First-principles data

Pt₃Ni₅ (R-3m), under 2.5 GPa by EAM (force field) => volume 12.0 Å³/atom
BaFeRhO6 (P312) by r2SCAN (remark: doubtful) => volume 14.2 Å³/atom
FeSb₂O₆ (P4₂/mnm) by PET-OMat-S (machine-learned potential) => volume 11.9 Å³/atom
CV2 (P-3m1) by r²SCAN+rVV10 => volume 10.7 Å³/atom; vs experimental value: CV2 (Pbcn): volume 10.99 Å³/atom (diffraction)
Fe₃Pt₂Co₃ (P-4m2) by EAM (force field) => volume 11.9 Å³/atom
CuCPS (R3m), R3m configuration, 55% heteroatomic pairs by PBEsol => volume 19.6 Å³/atom
Zn2AlNS2 (Cmc21) by HSE06 => volume 16.3 Å³/atom
ZrTiSe₃Te (Cm) by r²SCAN+rVV10 => volume 25.4 Å³/atom
SrSnO₃ (P4/mbm) by MACE-MPA-0 (machine-learned potential) => volume 13.7 Å³/atom; vs experimental value: SrSnO3 (Pnma): volume 13.13 Å³/atom (diffraction)
NaLiV₂S₄ (P-3m1) by r2SCAN => volume 15.4 Å³/atom
Ta2SnO6 (C2/c), at 10 GPa by r2SCAN => volume 12.0 Å³/atom; vs experimental value: Ta2SnO6 (Cc) at ambient pressure: volume 12.85 Å³/atom (diffraction)
Fe3Mn2Pt4Au3 (P2/m) by PBEsol => volume 14.4 Å³/atom
C₉H₆CrO₃ (P2₁/m), under 2 GPa by r²SCAN+rVV10 => volume 9.5 Å³/atom; vs experimental value: C9H6CrO3 (P21/m) at ambient pressure: volume 11.10 Å³/atom (100 K, diffraction)
PbCdTe2 (P-4m2) by PBEsol => volume 39.9 Å³/atom
NaYO₂ (R-3m) by r²SCAN+rVV10 => volume 13.6 Å³/atom; vs experimental value: NaYO2 (C2/c): volume 13.62 Å³/atom (diffraction)
Nb5CuAl4 (P4/mmm) by optPBE-vdW => volume 16.6 Å³/atom